{"formula": "BaSnO3 with the perovskite structure", "case": "(001) film at +3% biaxial strain, space group Fmmm, pseudocubic axes a ≤ b", "xc": "r2SCAN+rVV10", "remark": "not checked against measurements; its symmetry isn't settled", "cell parameter a [Å]": 4.245, "b-axis length [Å]": 4.245, "c-axis lattice constant [Å]": 4.051, "V_cell/Z [Å^3]": 72.99, "average M–X–M angle between connected octahedra [degrees]": 177.9}
{"formula": "rutile-type TiO2 with 2 substitutional Y on the Ti sublattice and 2 interstitial H per 8-formula-unit cell", "case": "lowest arrangement found, stress-free, space group Ima2, the ideal rutile cell's axes a ≤ b", "xc": "DFT-PBEsol", "remark": "not checked against measurements", "cell parameter a [Å]": 4.758, "b-axis length [Å]": 4.758, "c-axis lattice constant [Å]": 3.117, "V_cell/Z [Å^3]": 35.15, "largest deviation of α, β or γ from 90° [degrees]": 4.9}
{"formula": "vacancy-compensated Ge-doped rocksalt Zn0.67Mg0.33O (Ge on 2.08% and vacancies on 2.08% of all cation sites)", "case": "fully relaxed Zn30Mg16GeO48 supercell, one special quasi-random structure", "xc": "DFT-r2SCAN", "remark": "not checked against measurements", "unit-cell parameter a [Å]": 4.244}
{"formula": "ullmannite-type NiSbSe", "observed": "a = 6.087 Å (diffraction)", "xc": "DFT-r2SCAN", "a-axis lattice constant [Å]": 6.101}
{"formula": "polar orthorhombic (Pca21) ZrO2", "case": "(011) film at 0% biaxial strain", "xc": "DFT (LDA)", "remark": "not checked against measurements", "unit-cell parameter a [Å]": 5.213, "b-axis lattice constant [Å]": 5.016, "c-axis lattice parameter [Å]": 5.030}
{"formula": "Ruddlesden-Popper Ba3Hf2O7", "case": "stress-free, space group I4/mmm, the ideal Ruddlesden-Popper cell's axes a ≤ b", "xc": "r2SCAN+rVV10", "cell parameter a [Å]": 4.161, "b-axis length [Å]": 4.161, "c-axis lattice constant [Å]": 21.738, "V_cell/Z [Å^3]": 188.14}
{"formula": "wurtzite-type AlN", "case": "(0001) film, εxx = εyy = +1%", "xc": "DFT (LDA)", "remark": "not checked against measurements", "unit-cell parameter a [Å]": 3.119, "c-axis lattice parameter [Å]": 4.913}
{"formula": "polar orthorhombic ZrO2 (space group Pca2_1) with 12.5% of the cations replaced by Y and 12.5% by Ta", "case": "fully relaxed Zr24Y4Ta4O64 supercell, one special quasi-random structure", "xc": "r2SCAN+rVV10", "remark": "not checked against measurements", "unit-cell parameter a [Å]": 5.277, "b-axis lattice constant [Å]": 5.075, "c-axis lattice parameter [Å]": 5.099}
{"formula": "wz-AlN containing Mg and Hf at overall cation-site fractions of 25% and 25%, with both dopants limited to every other (0001) cation layer", "case": "variable-cell relaxation to zero stress, Al24Mg12Hf12N48 supercell", "xc": "DFT-PBEsol", "remark": "not checked against measurements", "unit-cell parameter a [Å]": 3.300, "c-axis lattice parameter [Å]": 5.134}
{"formula": "Pca2₁ ZrO2 with 6.25% Gd on cation sites, compensated by vacancies on 1.56% of O sites", "case": "(001) epitaxial film, -2% biaxial strain, alloy modeled by one Zr30Gd2O63 SQS", "xc": "r2SCAN+rVV10", "remark": "not checked against measurements", "unit-cell parameter a [Å]": 5.171, "b-axis lattice constant [Å]": 4.986, "c-axis lattice parameter [Å]": 5.196}
{"formula": "polar orthorhombic (Pca21) Hf0.5Zr0.5O2 with Al on 12.5% of the cation sites and compensating vacancies on 3.12% of the O sites", "case": "stress-free, one quasi-random Hf14Zr14Al4O62 cell", "xc": "r2SCAN+rVV10", "remark": "not checked against measurements; the polar phase is strongly distorted; a more distorted form of the stress-free polar phase is lower", "unit-cell parameter a [Å]": 5.228, "b-axis lattice constant [Å]": 4.997, "c-axis lattice parameter [Å]": 5.033}
{"formula": "Be and Ti co-doped wurtzite GaN (8.33% and 8.33% of cation sites, respectively)", "case": "fully relaxed Ga40Be4Ti4N48 supercell, one special quasi-random structure", "xc": "DFT-PBEsol", "remark": "not checked against measurements", "unit-cell parameter a [Å]": 3.165, "c-axis lattice parameter [Å]": 5.131}
{"formula": "zb-Al0.67Sc0.33N:Hf with Hf on 12.5% of cation sites and compensating cation vacancies on 4.17%", "case": "fully relaxed Al24Sc16Hf6N48 supercell, one special quasi-random structure", "xc": "DFT (LDA)", "remark": "not checked against measurements", "unit-cell parameter a [Å]": 4.580}
{"formula": "Al0.75Sc0.25N (wurtzite), Si content 12.5% of cation sites, compensating cation vacancies 4.17% of cation sites", "case": "fully relaxed Al28Sc12Si6N48 supercell, one special quasi-random structure", "xc": "DFT (LDA)", "remark": "not checked against measurements", "unit-cell parameter a [Å]": 3.205, "c-axis lattice parameter [Å]": 4.861}
{"formula": "anatase TiO2 with 4 Ce for Ti in 8 formula units", "case": "one quasi-random cell, stress-free, space group P21, the ideal anatase cell's axes a ≤ b", "xc": "DFT (LDA)", "remark": "not checked against measurements; the anatase cell is probably only metastable; the anatase cell is partly reconstructed; one mode may be slightly unstable", "cell parameter a [Å]": 3.734, "b-axis length [Å]": 3.734, "c-axis lattice constant [Å]": 11.438, "V_cell/Z [Å^3]": 38.13, "largest deviation of α, β or γ from 90° [degrees]": 11.9}
{"formula": "orthorhombic Mo2C (dimolybdenum carbide)", "sg": "Pbcn", "case": "cell edges ordered a < c < b", "observed": "a = 4.733, b = 6.029, c = 5.205 Å (orthorhombic beta phase, 300 K, Pbcn setting, powder XRD, on the paper's own axes)", "xc": "DFT-r2SCAN", "a-axis lattice constant [Å]": 4.725, "cell length b [Å]": 6.052, "c-axis lattice parameter [Å]": 5.209}
{"formula": "wurtzite AlN with Ca on 16.7% of the cation sites and Hf on 16.7% of the cation sites", "case": "(0001) film at -2% biaxial strain, one quasi-random Al32Ca8Hf8N48 cell", "xc": "DFT (LDA)", "remark": "not checked against measurements", "unit-cell parameter a [Å]": 3.212, "c-axis lattice parameter [Å]": 5.195}
{"formula": "orthorhombic B3 C1 Nb3", "sg": "Cmcm", "case": "axis convention c < a < b", "observed": "a = 3.265, b = 28.71, c = 3.128 Å (diffraction, on the paper's own axes)", "xc": "DFT-r2SCAN", "a-axis lattice constant [Å]": 3.266, "cell length b [Å]": 28.695, "c-axis lattice parameter [Å]": 3.130}
{"formula": "Pca2₁ HfO2 with 12.5% Gd on cation sites, compensated by vacancies on 3.12% of O sites", "case": "(001) epitaxial film, 0% biaxial strain, alloy modeled by one Hf28Gd4O62 SQS", "xc": "DFT-PBEsol", "remark": "not checked against measurements", "unit-cell parameter a [Å]": 5.250, "b-axis lattice constant [Å]": 5.063, "c-axis lattice parameter [Å]": 5.115}
{"formula": "zb-AlN:Hf with Hf on 18.8% of cation sites and compensating cation vacancies on 6.25%", "case": "fully relaxed Al36Hf9N48 supercell, one special quasi-random structure", "xc": "DFT (LDA)", "remark": "not checked against measurements", "unit-cell parameter a [Å]": 4.427}
{"formula": "Al-doped polar orthorhombic (Pca2_1) HfO2 with Al on 6.25% of cation sites, compensating vacancies on 1.56% and uncompensated vacancies on 1.56% of the O sites", "case": "fully relaxed Hf30Al2O62 supercell, one special quasi-random structure", "xc": "DFT-PBEsol", "remark": "not checked against measurements", "unit-cell parameter a [Å]": 5.209, "b-axis lattice constant [Å]": 4.992, "c-axis lattice parameter [Å]": 5.019}
{"formula": "Li and Ta co-doped wurtzite AlN (16.7% and 16.7% of cation sites, respectively)", "case": "fully relaxed Al32Li8Ta8N48 supercell, one special quasi-random structure", "xc": "DFT-PBEsol", "remark": "not checked against measurements", "unit-cell parameter a [Å]": 3.237, "c-axis lattice parameter [Å]": 4.792}
{"formula": "wurtzite Ga0.75Sc0.25N alloyed with Y at 16.7% of the cation sites", "case": "fully relaxed Ga28Sc12Y8N48 supercell, one special quasi-random structure", "xc": "r2SCAN+rVV10", "remark": "not checked against measurements", "unit-cell parameter a [Å]": 3.392, "c-axis lattice parameter [Å]": 5.195}
{"formula": "ReBe2", "sg": "P63/mmc", "observed": "a = 4.35, c = 7.09 Å (MgZn2 type (C14))", "xc": "DFT-r2SCAN", "a-axis lattice constant [Å]": 4.357, "c-axis lattice parameter [Å]": 7.109}